Simulation summary

Task: estimate the LDA result for the (11-20) surface of MoN (P63/mmc) (4.3 Å film).
Answer: N(E) within ~0.2 eV of EF 0.460 states/eV per atom

Q: What does r2SCAN give for orthorhombic Ge2N2O (#36)?
A: The mean atomic volume is 13.8 Å^3/atom.
When it is measured, the volume is 13.68 Å³/atom (diffraction).

Task: estimate the PBE result for neutral V_{Si} (site 3 of 6) in monoclinic MoSi3C4 (#8) (relative to the pure elements, supercell of 32 atoms).
Answer: formation energy E_f 5.05 eV

Task: estimate the PBEsol result for the hcp Al(10-10) surface (#194) (7.4 Å thick layer).
Answer: mean nearest-neighbour (NN) spacing 2.825 Å, slab thickness between the outermost nuclei 5.683 Å and shortest nearest-neighbor distance 2.820 Å

Task: estimate the r2SCAN result for neutral V_{Hf} (site 3 of 3) in orthorhombic ZrHf3C2N2 (#25) (simulation box of 32 atoms).
Answer: N(E) within ~0.4 eV of EF 0.147 states/eV per atom

Q: What does r²SCAN+SOC give for Nb substituting for Zr in rock-salt ZrN (Fm-3m) (1 in 16) (remark: doubtful)?
A: The N(E) within ~0.4 eV of EF is 0.309 states/eV per atom.

Task: estimate the PBEsol result for rhombohedral Sc2InAlO6 (#146).
Answer: electron band mass 0.46 m_e

Task: estimate the MACE-MPA-0 (machine-learned potential) result for rhombohedral Ge4TeS3 (#160).
Answer: E_form -0.16 eV/atom